Cd2Se3Zn [Cmc21] | HSE06+D3 | calculated VBM–CBM gap 1.9 eV [lab value: Cd2Se3Zn (alloy, P63mc): band gap 1.99 eV (295 K, photoluminescence)]
MnCrF5 [C2/c] | derived from the RPA on the spins' coupling (on r²SCAN+U's orbitals) (remark: too small to rank the orders) | ΔE_RPA = E(FM) − E(lowest antiparallel order) 2 meV per magnetic atom
NdTh8(001) surface [I4/mmm] | r²SCAN | WF 3.3 eV
Al2Se6Zn3 [R3] | r²SCAN | bulk modulus K 46 GPa
TiV5 [C2/m] | GGA-PBEsol | V/N 13 Å^3/atom
quartz-type boron phosphate [P3121] | r²SCAN+rVV10 | V/N 9 Å^3/atom [lab value: volume 9.48 Å³/atom (diffraction)]
Ti6BAs2 [P-62m] | r²SCAN | E_form -0.9 eV/atom
perovskite manganese titanate, transition: Néel | HSE06 fit to orders | mean-field Néel temperature T_N from HSE06 energy mapping 59 K | paramagnetic Curie temperature θ_p by energy-mapping analysis with HSE06 -125 K [lab value: MnTiO3 (I, R-3): Curie-Weiss temperature -210 K (magnetic susceptibility)]
ScIrO4 [P2/c], (100) surface | r²SCAN | WF 6.5 eV
Co21Ga2B6 [Fm-3m], double counting: fixed, bands: r2scan, kelvin: 300 | r²SCAN+DMFT at 300 K with a fixed double counting, paramagnetic | DMFT-calculated electronic gap of the paramagnet 0.0 eV | largest long-time local moment (z component, paramagnetic DMFT) 0.26 Bohr magnetons | largest equal-time local moment ⟨m_z²⟩^(1/2) from dynamical mean-field theory (DMFT) 1.55 Bohr magnetons
Co2TiGe [Fm-3m] | r²SCAN | V/N 12 Å^3/atom
GaN2Ti4 [Cmcm] | PBEsol+DMFT at 600 K with a fixed double counting, paramagnetic | DMFT-calculated electronic gap of the paramagnet 0.0 eV | correlation-induced mass enhancement calculated with DMFT 1.19 | coefficient of the T-linear electronic heat capacity per formula unit in DMFT 9.9 mJ/(mol K²) | largest equal-time local moment ⟨m_z²⟩^(1/2) from dynamical mean-field theory (DMFT) 1.56 Bohr magnetons | largest long-time local moment (z component, paramagnetic DMFT) 0.10 Bohr magnetons
O8Pt3Sr2 [R-3m], spin-unpolarized | r²SCAN | V/N 14 Å^3/atom
SiS [Pnma] | r²SCAN+rVV10 | magnetic moment 0.0 μ_B/atom
Li3OCl (lithium oxychloride) [Pm-3m] | r²SCAN | density ρ 2.10 g/cm^3 | energy above the convex hull of competing phases 25 meV/atom | cohesive energy of the solid 3.77 eV/atom
O8SnTi3 [P2] | r²SCAN+U+rVV10 | V/N 11 Å^3/atom
Fe15Re [Pm-3m] | r²SCAN | modulus of elasticity in shear 68 GPa | E-modulus 181 GPa
Sc2WO6 [P42/mnm], (201) surface | r²SCAN | E_surf 1.2 J m⁻²
Cr5Ga(11-21) surface [P-3m1] | r²SCAN | WF 4.1 eV
Fe5Ge2 [C2/m] | r²SCAN | maximum local magnetic moment 2.74 Bohr magnetons | volume magnetization μ_0M 1.75 T | unsigned degree of spin polarisation at E_F 39 % | ferromagnetic stabilization energy relative to the lowest competing magnetic order 73.1 meV per magnetic atom
Br5CoK3 [Pnma] | r²SCAN+U+rVV10 | density ρ 3.35 g/cm^3 | energy above the convex hull of competing phases 5 meV/atom
CoSc2 [I4/mcm] | r²SCAN | density ρ 4.40 g/cm^3 | energy above the convex hull of competing phases 63 meV/atom | density of states at the Fermi level 0.97 per eV per atom
Be3Co(112) surface [I4/mmm] | r²SCAN | E_surf 2.6 J m⁻²
K2WO4 [C2/m] | derived from the RPA on the volume (on r²SCAN's orbitals) | ρ_RPA 4.28 g/cm^3 [lab value: density 4.208 g/cm³ (monoclinic)]